{"compound": "tetragonal Ag2CuIn", "space_group": "I-4m2", "method": "DFT-PBEsol", "volume per atom [Å3/atom]": 16.4}
{"compound": "fcc Pt", "method": "DFT-PBEsol", "volume per atom [Å3/atom]": 15.1, "observed": "volume = 15.08 Å³/atom (diffraction)"}
{"compound": "bcc Ti", "method": "DFT-PBEsol", "volume per atom [Å3/atom]": 16.4, "observed": "volume = 17.68 Å³/atom (298 K, diffraction)"}
{"compound": "orthorhombic MgZnO2", "space_group": "Cmmm", "method": "rigid-ion Morse (force field)", "volume per atom [Å3/atom]": 12.4}
{"compound": "monoclinic Ga3AlSbPAs2", "space_group": "Pm", "method": "PET-OMat-S (machine-learned potential)", "volume per atom [Å3/atom]": 24.4}
{"compound": "Li2PtF6", "space_group": "P42/mnm", "method": "DFT-PBEsol", "volume per atom [Å3/atom]": 10.9, "observed": "volume = 10.93 Å³/atom (150 K, diffraction)"}
{"compound": "HfZrN", "space_group": "Cmmm", "method": "SevenNet-0 (machine-learned potential)", "volume per atom [Å3/atom]": 16.0}
{"compound": "B2 AlCo", "method": "DFT-PBEsol", "volume per atom [Å3/atom]": 11.2}
{"compound": "anatase TiO2", "method": "PET-MAD-S 1.6 (machine-learned potential)", "volume per atom [Å3/atom]": 11.3, "observed": "volume = 11.37 Å³/atom (298 K, diffraction)"}
{"compound": "monoclinic SiC3", "space_group": "Cc", "method": "GFN1-xTB (tight binding)", "volume per atom [Å3/atom]": 7.7}
{"compound": "hexagonal Na3AgC2O6", "space_group": "P-6m2", "method": "PBEsol+D3", "volume per atom [Å3/atom]": 11.9}
{"compound": "hexagonal CrSi2", "method": "DFT-PBE", "volume per atom [Å3/atom]": 11.9, "observed": "volume = 12.02 Å³/atom (diffraction)"}
{"compound": "orthorhombic LiAlBr4", "space_group": "Cmmm", "method": "DFT-PBEsol", "volume per atom [Å3/atom]": 25.1}
{"compound": "orthorhombic Si2CGe", "space_group": "Pmn2_1", "method": "DFT-PBEsol", "volume per atom [Å3/atom]": 14.8}
{"compound": "tetragonal Li3Cl2Br", "space_group": "I4/mmm", "method": "PBEsol+D3(BJ)", "volume per atom [Å3/atom]": 16.6}
{"compound": "monoclinic Ir2SbAsS2", "space_group": "P2_1", "method": "DFT-PBEsol", "volume per atom [Å3/atom]": 17.2}
{"compound": "tetragonal TaNiAl2", "space_group": "I-4m2", "method": "DFT (LDA)", "volume per atom [Å3/atom]": 14.0}
{"compound": "monoclinic SnSSe", "space_group": "C2/m", "method": "PET-MAD-S 1.6+D3(BJ) (machine-learned potential)", "volume per atom [Å3/atom]": 24.5}
{"compound": "tetragonal Sn", "space_group": "I4_1/amd", "method": "MACE-MPA-0 (machine-learned potential)", "volume per atom [Å3/atom]": 35.8, "observed": "Sn (I4/mmm): volume = 29.51 Å³/atom (diffraction)"}
{"compound": "rhombohedral MnBi2Te4", "space_group": "R-3m", "method": "PBE+D3(BJ)", "volume per atom [Å3/atom]": 30.5, "observed": "volume = 31.69 Å³/atom (diffraction)"}
{"compound": "monoclinic Zn2SnGeN4", "space_group": "Pc", "method": "PBE+D3(BJ)", "volume per atom [Å3/atom]": 12.6}
{"compound": "Sn3Ge3N8", "space_group": "Pm", "method": "DFT-PBEsol", "volume per atom [Å3/atom]": 14.4}
{"compound": "monoclinic H4CdZnO4", "space_group": "P2/m", "method": "rev-vdW-DF2", "volume per atom [Å3/atom]": 9.1}
{"compound": "In4PSb3", "space_group": "Amm2", "method": "WC", "volume per atom [Å3/atom]": 32.7}
{"compound": "hexagonal TiTaSi2", "space_group": "P-6m2", "method": "PET-OMAD-S (machine-learned potential)", "volume per atom [Å3/atom]": 15.1}
{"compound": "trigonal MgCd2Zn3O6", "space_group": "P31m", "method": "r²SCAN+D4", "volume per atom [Å3/atom]": 13.1}
{"compound": "rhombohedral LiOsO3", "space_group": "R-3c", "method": "DFT-PBEsol", "volume per atom [Å3/atom]": 9.7}
{"compound": "orthorhombic Ti3VO8", "space_group": "C222", "method": "PET-OMat-S (machine-learned potential)", "volume per atom [Å3/atom]": 11.7}
{"compound": "tetragonal BiCuSeO", "space_group": "P4/nmm", "method": "MACE-MPA-0+D3(BJ) (machine-learned potential)", "volume per atom [Å3/atom]": 17.1}
{"compound": "trigonal PbSi2GeSn2", "space_group": "P3m1", "method": "DFT-PBEsol", "volume per atom [Å3/atom]": 28.4}
{"compound": "InAl2GaAs3Sb", "space_group": "Cm", "method": "DFT-PBEsol", "volume per atom [Å3/atom]": 25.6}
{"compound": "monoclinic GeHfSiO6", "space_group": "P2", "method": "MACE-MPA-0 (machine-learned potential)", "volume per atom [Å3/atom]": 18.3}